Q: What does hybrid DFT (HSE06) give for orthorhombic Ru<sub>2</sub>ZnAl<sub>3</sub> (Cmmm)?
A: The volume is 13.5 Å³ per atom.

Q: What does DFT (r2SCAN) give for hexagonal YTlSe<sub>2</sub> (P6<sub>3</sub>/mmc) ((0001) biaxial strain, ε = +2%)?
A: The volume is 29.9 Å³ per atom.

Q: What does MACE-MPA-0+D3(BJ) (machine-learned potential) give for epsilon-indium(II) selenide (uniaxial strain ε = +1% along [11-20])?
A: The volume is 30.3 Å³ per atom.

Q: What does rVV10 give for trigonal TiSn<sub>3</sub>S<sub>6</sub>Te<sub>2</sub> (P3m1) (uniaxial strain ε = -4.5% along [11-20])?
A: The volume is 24.6 Å³ per atom.

Q: What does AM05 give for SrCaCuGa (Amm2)?
A: The volume is 27.1 Å³ per atom.

Task: estimate the DFT (LDA) result for hexagonal niobium(II) sulfide (P6<sub>3</sub>/mmc) (wurtzite input cell).
Answer: volume 18.1 Å³ per atom
As measured, it has a volume of 15.42 Å³/atom (diffraction).

Q: What does MACE-MPA-0 (machine-learned potential) give for Ga2AlInP4 (Amm2)?
A: The volume is 22.3 Å³ per atom.

Q: What does HISS give for HfSnSi2CGe3 (Cm)?
A: The volume is 19.9 Å³ per atom.

Task: estimate the r2SCAN+rVV10 result for trigonal ordered AuAlSe<sub>0.5</sub>Te<sub>1.5</sub> (P3m1) (remark: doubtful: it relaxed to a cell whose proportions differ from the given one's by over 8%).
Answer: volume 28.4 Å³ per atom

Task: estimate the DFT-PBEsol result for TiMoN (P4/nmm).
Answer: volume 11.6 Å³ per atom

Task: estimate the hybrid DFT (HSE06) result for NbV4Ge (Cmmm).
Answer: volume 14.1 Å³ per atom

Task: estimate the hybrid DFT (HSE06) result for tetragonal VAgAl<sub>2</sub> (P4/mmm).
Answer: volume 15.2 Å³ per atom

Task: estimate the DFT (r2SCAN) result for trigonal ordered Ba<sub>0.5</sub>Sr<sub>0.5</sub>CuAs (P-3m1).
Answer: volume 23.7 Å³ per atom

Q: What does DFT (r2SCAN) give for rhombohedral Y<sub>2</sub>Sc<sub>2</sub>AlN<sub>5</sub> (R3m) (uniaxial strain ε = -1% along [1-100])?
A: The volume is 12.0 Å³ per atom.

Task: estimate the r2SCAN+SOC result for Mo3Ag (Immm).
Answer: volume 16.0 Å³ per atom

Q: What does MACE-MPA-0 (machine-learned potential) give for spinel dizinc stannate (Fd-3m)?
A: The volume is 12.0 Å³ per atom.

Task: estimate the SevenNet-0 (machine-learned potential) result for Mo2N (Pmmn).
Answer: volume 12.2 Å³ per atom
Experimentally, Mo2N (I41/amd) has a volume of 11.76 Å³/atom (diffraction).

Q: What does DFT (r2SCAN) give for rhombohedral YAuO<sub>2</sub> (R-3m)?
A: The volume is 16.5 Å³ per atom.

Task: estimate the hybrid DFT (HSE06) result for rock salt titanium monocarbide (uniaxial strain ε = -1.5% along [001]).
Answer: volume 9.9 Å³ per atom
Measurements on unstrained TiC (Fm-3m) find a volume of 10.13 Å³/atom (diffraction).

Q: What does DFT (r2SCAN) give for orthorhombic AgPS (Pnma) ((001) biaxial strain, ε = -1.2%)?
A: The volume is 20.6 Å³ per atom.

Task: estimate the PET-OMAD-S (machine-learned potential) result for LaSc2Ga3 (P4/mmm) (-0.8% biaxial strain in the (001) plane).
Answer: volume 20.2 Å³ per atom

Task: estimate the BEEF-vdW result for tetragonal FeIr<sub>2</sub>Al<sub>3</sub> (P4/mmm).
Answer: volume 13.1 Å³ per atom

Task: estimate the rev-vdW-DF2 result for Cs2Au2ZnHgTe4 (C222).
Answer: volume 36.8 Å³ per atom

Q: What does PET-OMat-S (machine-learned potential) give for CuAl7 (Fmmm)?
A: The volume is 15.8 Å³ per atom.

Q: What does DFT-PBEsol give for PTe (I4/mmm)?
A: The volume is 24.5 Å³ per atom.

Task: estimate the hybrid DFT (HSE06) result for cubic Na<sub>3</sub>AgF<sub>3</sub>Br (Pm-3m).
Answer: volume 17.6 Å³ per atom

Q: What does PET-OMat-S (machine-learned potential) give for Ti3MoRu4 (P4/mmm)?
A: The volume is 14.7 Å³ per atom.

Q: What does hybrid DFT (HSE06) give for trigonal Cd<sub>4</sub>Hg<sub>2</sub>STe<sub>5</sub> (P3m1) ((0001) biaxial strain, ε = +1%)?
A: The volume is 34.1 Å³ per atom.

Task: estimate the MS1 result for CaPtSn2Si (I4mm).
Answer: volume 22.5 Å³ per atom

Task: estimate the PET-MAD-S 1.6 (machine-learned potential) result for orthorhombic FrK<sub>4</sub>Br<sub>5</sub> (Immm).
Answer: volume 39.7 Å³ per atom

Task: estimate the PET-OMat-S (machine-learned potential) result for Ag2Pb2Se3 (C2/m).
Answer: volume 29.0 Å³ per atom

Q: What does PET-MAD-S 1.6+D3(BJ) (machine-learned potential) give for tetragonal Ga<sub>3</sub>P<sub>2</sub>Sb (P-4m2)?
A: The volume is 22.5 Å³ per atom.